When K2PdS2 (space group Immm) is calculated with PET-OMat-S+D3(BJ) (machine-learned potential), the V/N is 23.5 Å3/atom.
We ran DFT-LDA on YGaN2 (space group P-4m2) (remark: without LO-TO splitting) and found that its top zone-centre optical mode is 619 1/cm.
When KNaSe₆At₂ (space group R3) is calculated with PET-MAD-S 1.6 (machine-learned potential), the Hill shear modulus is 1.34 GPa, the VRH Young's modulus is 3.80 GPa, the elastic constant C11 is 14.72 GPa, the elastic constant C12 is 12.94 GPa, the elastic constant C13 is 4.56 GPa and the elastic constant C33 is 7.34 GPa.
When BaRuPb₂O₆ (space group R3̄) is calculated with HISS, the magnetization M is 0.20 Bohr magnetons per atom.
We ran r2SCAN meta-GGA on IrRu (space group Pmma) and found that its V/N is 13.9 Å3/atom.
When Rb₂SeCl₄I₂ (space group I4/mmm) is calculated with DFT (PBEsol), the average high-frequency dielectric constant is 5.149 and the directionally averaged long-wavelength refractive index is 2.269.
We ran r2SCAN meta-GGA on LuCoIrGe₂ (space group I4̄m2) (lattice parameters set to LaCoIrGe₂ values) and found that its frequency of the lowest Γ-point optical mode (negative values denote imaginary frequencies) is 60.03 1/cm.
When BN (space group Fmm2) is calculated with DFT-LDA, the V/N is 8.5 Å3/atom. In the lab, BN (F-43m) shows a volume of 5.91 Å³/atom (diffraction).
We ran PET-OMAD-S (machine-learned potential) on rubidium tribromide (RbBr₃) (space group P1̄) and found that its ΔE_f is -1.06 eV atom⁻¹. As measured, RbBr3 (Pnma) has a formation enthalpy of -100 kcal/mol, or -1.084 eV/atom (298 K).
When RuPt2AuAl2 (space group P-4m2) is calculated with HSE06 hybrid DFT (remark: without LO-TO splitting), the top zone-centre optical mode is 360 1/cm.
We ran DFT (PBEsol) on Y₂Co₂RhSn (space group C2/m) and found that its ρ is 8.292 g/cm^3, its ⟨d_NN⟩ is 2.700 Å, its a-axis lattice constant is 8.627 Å, its b is 5.330 Å, its lattice parameter c is 5.325 Å and its conventional unit cell angle β is 122.2 deg.
We ran LDA (VWN) on TeAsI (space group P3m1) and found that its electron effective mass is 0.35 m0.
When Zr₃ZnGa₃Ge₂ (space group P6̄2m) is calculated with AM05, the ΔE_f is -0.52 eV atom⁻¹.
When AgCuZn₄ (space group C2/m) is calculated with r2SCAN meta-GGA, the avg. NN distance at the Ag site (12 neighbors) is 2.718 Å.
When CaCu₂SiTe₄ (space group I4̄2m) is calculated with DFT (PBEsol), the frequency of the lowest Γ-point optical mode (negative values denote imaginary frequencies) is 10.42 1/cm.
We ran SCAN+rVV10 on CsKAuAs (space group Ama2) and found that its hole effective mass m_h* harmonically averaged over directions is 2.835 m0.
When BaInAlGe₂ (space group P3m1) is calculated with rMS-RPBEl, the V/N is 27.1 Å3/atom.
We ran HSE06 hybrid DFT on NbZrCN (space group R3m) and found that its DOS within ~0.2 eV of E_F is 0.268 states/eV per atom and its ⟨v_F⟩ is 7.916 10⁵ m/s.
We ran PBEsol0 on InMnGaF₆ (space group P312) and found that its computed band-gap energy is 5.10 eV.
We ran vdW-DF on InGaAl₂N₄ (space group P4̄2m) (biaxially strained by +2% in the (001) plane) and found that its E_strain is 5.870 meV atom⁻¹ and its average in-plane stress (tensile positive) is 3.681 GPa.
When Mg₂La₂Pd (space group I4/mmm) ((001) plane strained biaxially by +3%, remaining dimensions unchanged) is calculated with r2SCAN meta-GGA (remark: without LO-TO splitting), the top zone-centre optical mode is 196 1/cm.
When SrPb2O2Br2 (space group C2/m) (on the lattice of SrPb2O2Cl2) is calculated with DFT-LDA, the computed minimum direct band gap is 2.253 eV.
We ran r2SCAN+rVV10 on Si2GeSSe5 (space group P3m1) and found that its computed band-gap energy is 0.33 eV.
When ordered Sn₀.₂₅Si₀.₂₅Ge₀.₅ (space group Fmm2) (biaxially strained by +4.5% in the (010) plane) is calculated with HSE06 hybrid DFT, the computed band-gap energy is 0.00 eV.
We ran DFT (PBEsol) on Mo5RuAgAl (space group Pmm2) and found that its V/N is 15.0 Å3/atom.
When Ba2RhPd (space group R3m) is calculated with DFT (PBEsol), the frequency of the lowest Γ-point optical mode (negative values denote imaginary frequencies) is 50.25 1/cm.
We ran r2SCAN+SOC on HfNiSi₂ (space group P4/nmm) and found that its V/N is 14.7 Å3/atom.
When ordered AlP₀.₈Sb₀.₂ (space group I4̄) (biaxially strained by -4.5% in the (001) plane) is calculated with r2SCAN meta-GGA, the ε_zz (z normal to the (001) plane) is 4.141 %.
We ran AM05+U on LaIr2Ga2 (space group I4/mmm) and found that its computed band-gap energy is 0.00 eV.
We ran PET-OMat-S (machine-learned potential) on Na₂AcYTe₂S₂ (space group P2/m) and found that its ΔE_f is -1.52 eV atom⁻¹.
When Hf₂NbAlC₄ (space group Pmmm) is calculated with DFT (PBEsol), the ρ is 9.572 g/cm^3, the ⟨d_NN⟩ is 2.231 Å, the a-axis lattice constant is 3.195 Å, the b is 4.461 Å, the lattice parameter c is 6.390 Å and the avg. NN distance at the Nb site (6 neighbors) is 2.235 Å.
We ran HSE06 hybrid DFT on ScMo2B4 (space group Immm) and found that its V/N is 9.9 Å3/atom.